Experiment gives InS (Pnnm) a band gap of 1.9 eV (single crystal, 300 K, optical measurements). With MN12-SX, we obtain for InS in R-3m a calculated band gap of 1.2 eV.
With WC, we obtain for V2Pd in #69 a calculated band gap of 0.0 eV.
Calculations on Mg3STe2 in #44 with r2SCAN yield a calculated band gap of 2.6 eV.
Calculations on AuSeO3 in P21/m with HSE06 yield a calculated band gap of 0.0 eV.
Experimentally, unstrained AlCu (body-centered orthorhombic) has a band gap of 0 eV (metallic, no gap). With TPSS, we obtain for AlCu in #63 (lattice parameters set to SnCu values) a calculated band gap of 0.0 eV.
With B3LYP, we obtain for MgZn2Se3 in #36 a calculated band gap of 3.2 eV.
With PBEsol, we obtain for ZnAlSbS in R3m (on the lattice of ZnAlAsS) a calculated band gap of 0.0 eV.
Calculations on Rb2H2Te in #15 (biaxial ε∥ = -0.8%, (100) plane) with HSE06 yield a calculated band gap of 3.7 eV.